Computed values

| compound | space group | system | lab value | theory | remark | calculated band gap [eV] |
|---|---|---|---|---|---|---|
| RuWVTa | P4mm | - | - | hybrid DFT (HSE06) | - | 0.00 |
| β′-molybdic oxide | - | +6.75% shear, axes [010] and [001] | unstrained MoO3 (Pnma): band gap 2.9 eV (crystalline) | hybrid DFT (HSE06) | - | 2.90 |
| ZnCu₂AsS₄ | I-42m | - | - | hybrid DFT (HSE06) | - | 0.00 |
| B₅N₃PAs | Imm2 | 2 GPa | - | evGW0@r2SCAN | - | 1.35 |
| W₂Si₃C₅ | P3m1 | - | - | OFR2 | - | 0.00 |
| FeTiNb | Imma | - | - | r2SCAN+SOC | doubtful | 0.00 |
| cadmium hafnate | R3c | - | - | DFT (r2SCAN) | - | 3.06 |
| Ti₂NP | R3m | lattice parameters set to Ti₂NAs values | - | DFT (r2SCAN) | - | 0.00 |
| MgIn2Se4 | Fd-3m | - | - | r2SCAN0 | - | 2.90 |
| ScCuS₂ | I-42d | - | ScCuS2 (P3m1): band gap 1.8 eV (optical absorption) | DFT (PBEsol) | - | 1.08 |
| AlGaSb₂ | C2/m | - | - | HISS | - | 0.72 |
| Y₂GeS | R-3m | - | - | DFT (r2SCAN) | - | 0.00 |
| AuC₄N₃ | Ima2 | - | - | rVV10 | - | 2.52 |
| InAuNi | Imma | ε = +3% along [010], all other strain components zero | - | hybrid DFT (HSE06) | - | 0.00 |
| V₄Nb₂N₃ | C2 | - | - | WC | - | 0.00 |
| BiMg₂SrSb | Cmcm | - | - | hybrid DFT (HSE06) | - | 0.59 |